We ran DFT (PBEsol) on CaSi2 in P6/mmm (same cell size and shape as BaSi2) and found that its lowest optical phonon at the zone centre (negative if imaginary) is -174.7 cm⁻¹.

When Sr2AlNbO6 in I4/m is calculated with HSE06 hybrid DFT (remark: doubtful), the calculated band gap is 4.61 eV.

We ran r2SCAN meta-GGA on Sr4TiSnO8 in C2/m (remark: doubtful: the cell and its end members may not have kept one structure) and found that its energy of mixing from Sr2SnO4 and Sr2TiO4 in the Cmce structure is 4.751 meV/atom.

When ordered Zn0.5Cd0.5AlBr4 in P1 (same cell size and shape as ZnCdAl2Cl8) is calculated with r2SCAN+D3(BJ), the lowest optical phonon at the zone centre (negative if imaginary) is 34.29 cm⁻¹.

When Ge3S5Se in Cm (biaxially strained by +2% in the (001) plane) is calculated with rVV10, the lowest optical phonon at the zone centre (negative if imaginary) is 61.99 cm⁻¹.

When wurtzite ZnS in P63mc (at 6 GPa) is calculated with DD-r2SCANH, the calculated smallest direct gap is 4.236 eV. Experiment gives ZnS (2H, P63mc) at ambient pressure a band gap of 3.91 eV (2 K, gap at Gamma).

When ordered AlP0.2Sb0.8 in I-4 (biaxially strained by -1.2% in the (001) plane) is calculated with r2SCAN meta-GGA, the lattice constant a is 9.420 Å, the lattice constant c is 6.104 Å, the density is 4.003 g/cm³, the mean distance to the nearest neighbour is 2.521 Å, the shortest distance from Al to its first shell of neighbours is 2.393 Å and the longest distance from Al to its first shell of neighbours is 2.669 Å.

We ran MACE-MPA-0 (machine-learned potential) on Heusler ZrPd2Al in Fm-3m (+3% biaxial strain in the (001) plane, other dimensions held) and found that its energy relative to the unstrained cell is 24.62 meV/atom and its mean in-plane stress, positive in tension is 7.255 GPa.

We ran DFT (PBEsol) on TiMo2VSi4 in Pmm2 (remark: without LO-TO splitting) and found that its highest zone-center phonon is 440 cm⁻¹.

When Sn4Ge2SeTe5 in P3m1 is calculated with DFT (PBEsol), the formation energy is -0.24 eV per atom.

We ran r2SCAN meta-GGA on AgIn2 in P4/mmm and found that its resistivity from phonons at 300 K (in the basal plane) is 10.42 μΩ cm, its resistivity from phonons at 300 K (along c) is 11.81 μΩ cm, its electron-phonon coupling constant λ is 0.491 and its electrons' mean free path at 300 K is 11.20 nm.

We ran r2SCAN meta-GGA on Sr2AgP in R-3m and found that its formation energy is -0.77 eV per atom.

We ran mBEEF on Ca3CoC4 in C2/m (+1% biaxial strain in the (100) plane) and found that its volume is 15.9 Å³ per atom.

We ran RPA@PBEsol on NbCu2 in Immm (remark: doubtful: it includes the strain energy of another functional's geometry) and found that its formation energy is 0.11 eV per atom.

We ran DFT (PBEsol) on ZnSe in P42/mnm (remark: without LO-TO splitting) and found that its highest zone-center phonon is 233 cm⁻¹. Measurements on ZnSe (zinc blende, F-43m) find a highest zone-centre phonon of 205 cm⁻¹ (powder, 300 K, Raman scattering).

We ran r2SCAN0 on ordered Mg0.2Cd0.6Hg0.2Se in R3m and found that its calculated smallest direct gap is 1.948 eV.

We ran r2SCAN meta-GGA on SrCuSi in P4/nmm and found that its volume is 21.6 Å³ per atom.

When BaCu2Al in R-3m (under uniaxial strain of +2.25% in the [0001] direction, other dimensions fixed) is calculated with DFT-LDA, the density of states within about 0.2 eV of the Fermi level is 0.502 states/eV per atom, the mean Fermi velocity is 5.806 10⁵ m/s, the energy relative to the unstrained cell is 2.926 meV/atom and the uniaxial stress, positive in tension is 1.990 GPa.

When ordered In0.4Al0.4Ga0.2P0.8As0.2 in Imm2 is calculated with DFT-LDA, the calculated band gap is 1.11 eV.

We ran DFT (PBEsol) on Na2HPS4 in Cm and found that its bulk modulus is 13 GPa.

When NiAu2Zn in P4mm is calculated with DFT-LDA (remark: doubtful: it includes the strain energy of another functional's geometry), the formation energy is -0.10 eV per atom.

When Nb6VAl in Pm-3 is calculated with TASK, the density of states within about 0.2 eV of the Fermi level is 0.935 states/eV per atom.

We ran r2SCAN meta-GGA on HfZr2N2 in Immm and found that its calculated band gap is 0.00 eV.

When TaRu5Al4 in P4/mmm is calculated with PET-MAD-S 1.6 (machine-learned potential) (remark: without LO-TO splitting), the highest zone-center phonon is 383 cm⁻¹.